Computed values

HSE06 gives cubic TlPbBr$_{3}$ in Pm$\bar{3}$m a volume of 41.4 Å³/atom. PET-OMat-S (machine-learned potential) gives rhombohedral KVS$_{2}$ in R3m a volume of 20.9 Å³/atom. HSEsol gives triclinic ReWCr$_{10}$ in P$\bar{1}$ ((001) in-plane biaxial strain of +2%) a volume of 11.9 Å³/atom. r2SCAN+D3(BJ) predicts that triclinic Sc$_{2}$Si$_{4}$O$_{11}$ in P$\bar{1}$ (uniaxial [100] strain of +1.6%) has a volume of 14.4 Å³/atom. HSE06+D3 gives β-acetonitrile (C$_{2}$H$_{3}$N) in Cmc2$_{1}$ a volume of 10.1 Å³/atom. When it is measured, the volume is 10.74 Å³/atom (206 K, diffraction). PBEsol predicts that RbBrCl2 in R-3m (+2% biaxial strain in the (0001) plane) has a volume of 30.4 Å³/atom. rev-vdW-DF2 gives monoclinic HfSn$_{4}$S$_{8}$Se$_{2}$ in C2/m ((001) in-plane biaxial strain of +3%) a volume of 24.3 Å³/atom. r2SCAN+D3(BJ) predicts that trigonal Zr$_{3}$S$_{3}$Se$_{2}$Te in P3m1 ((0001) in-plane biaxial strain of -1.6%) has a volume of 24.3 Å³/atom. GAM predicts that CaHF in P4/nmm has a volume of 13.9 Å³/atom. PET-OMat-S (machine-learned potential) gives trigonal PbHg$_{5}$S$_{2}$Te$_{4}$ in P3m1 a volume of 35.0 Å³/atom. MACE-MPA-0+D3(BJ) (machine-learned potential) predicts that monoclinic Cu$_{2}$ZnY$_{2}$S$_{5}$ in Cm has a volume of 20.7 Å³/atom. r2SCAN+SOC predicts that tetragonal La$_{2}$ZrO$_{2}$ in I4/mmm has a volume of 25.9 Å³/atom. PBEsol predicts that trigonal PbTa$_{5}$C$_{3}$Ge$_{3}$ in P3m1 has a volume of 17.7 Å³/atom. EAM (force field) gives PtCu3Al4 in P4/mmm (remark: doubtful: it relaxed to a cell whose proportions differ from the given one's by over 8%) a volume of 14.8 Å³/atom. rev-vdW-DF2 gives monoclinic As$_{2}$SO$_{2}$ in C2 ((001) in-plane biaxial strain of +1.5%) a volume of 19.6 Å³/atom. r2SCAN predicts that Sc6Bi2SbS3 in C2/m has a volume of 21.7 Å³/atom.